Computed values

OsW2Ti8 in C2/m / r2SCAN / flatness of the equilibrium crystal habit 1.01 / surface area fraction of the dominant form on the equilibrium crystal shape 16.8 % / Wulff-shape surface energy Σγ_hkl A_hkl/ΣA_hkl 2.25 J/m^2 / E_form (5 nm NP) 0.144 eV per atom
Be2GeSiN4 in Pc / the study of doping limits (r2SCAN, against HSE06's band edges) / Fermi-level limit for hole doping, measured upward from the top of the valence band 1.35 eV / E_CBM − E_pin for n-type doping 2.68 eV / larger of the n-type and p-type doping limits 2.68 eV
Sc4RhCu3 in Pmmm / r2SCAN / crystallographic density Dx 5.83 g/cm3 / ΔE vs. competing phases 8 meV per atom / cohesive energy 4.62 eV per atom / DOS at EF 0.69 per eV per atom
Sc4As3Te in Cmmm, Ni_i / r2SCAN / single-atom nickel binding energy in the host -0.26 eV / effective volume of one added nickel atom 10.0 Å3 / change in the cell's net magnetic moment due to a single nickel interstitial 0.00 Bohr magnetons
Cd2SiS4 in I-42m / HSE06 / computed Eg^dir 3.63 eV / computed band gap with SOC 3.17 eV / crystallographic density Dx 3.62 g/cm3 / ΔE vs. competing phases -2 meV per atom
niobium-germanium in P42/n, (110)-oriented surface / r2SCAN / E_vac − EF 3.69 eV
Cu9SbAs2S12 in I-42m / derived from HSE06, and from the study of doping limits (r2SCAN, against HSE06's band edges) / energy difference between the n-type and p-type doping limits 1.77 eV
Ti2CsOSe2 in P4/mmm / r2SCAN / elastic shear modulus 37 GPa / Young's modulus (Y) 90 GPa
Au3Sr2Ba2 in I213 / r2SCAN / crystallographic density Dx 7.21 g/cm3 / ΔE vs. competing phases 24 meV per atom / cohesive energy 3.26 eV per atom / DOS at EF 0.65 per eV per atom
NiSrTeO6 in P312 / r2SCAN+U / surface V_O formation energy -0.26 eV
molybdenum nitride trichloride in P-1 / r2SCAN+D4 / crystallographic density Dx 2.88 g/cm3 / ΔE vs. competing phases 114 meV per atom [lab value: density 2.93 g/cm³ (X-ray density)]
Nowotny–Juza lithium zinc nitride / HSE06 / formation energy -0.30 eV per atom [lab value: formation enthalpy -137 kJ/mol (powder, high-temperature oxide melt drop solution calorimetry)]
MoCaO3 in Pnma / r2SCAN+U / average linear thermal expansion coefficient at 300 K from r2SCAN+U in the full quasi-harmonic approximation 8.0 10⁻⁶/K / percentage of the positive CTE contribution offset by negative-Grüneisen modes at 300 K (r2SCAN+U) 0.00 % [lab value: linear thermal expansion coefficient 11 10⁻⁶/K (perovskite, 300 to 1273 K, oxygen-deficient, in air, N2 or H2)]
Cu3SiSe4 in I-42m / r2SCAN / magnetic moment 0.00 μB per atom
L12 Pt3Co / r2SCAN+rVV10 / elastic shear modulus 103 GPa / Young's modulus (Y) 272 GPa
Pb3GeO5 in P21 / r2SCAN / r2SCAN electronic dielectric constant 5.24
PrYAl6 in P-6m2 / r2SCAN / contribution of {0001} to the surface area of the equilibrium crystal shape (ECS) 2.6 %
Ga2InPd3 in P6/mmm, (0001)-oriented surface / r2SCAN / E_vac − EF 4.20 eV
SnGaInO5 in P2/m / r2SCAN / incompressibility 157 GPa
L-Mg2NF / r2SCAN+rVV10 / separation between the STH level and the top of the valence band 1.25 eV / EST (hole) 0.32 eV
InGaO2 in Pbca / r2SCAN / magnetic moment 0.00 μB per atom
Ga2MgSiN4 in I-42m / r2SCAN / formation energy -0.97 eV per atom
Ba4NaB3N6 in Im-3m / r2SCAN / volume per atom 17.7 Å^3/atom [lab value: volume 17.72 Å³/atom (diffraction)]
CuTbSb2 in P4/nmm / r2SCAN (remark: 4f moments left out) / magnetic moment 0.00 μB per atom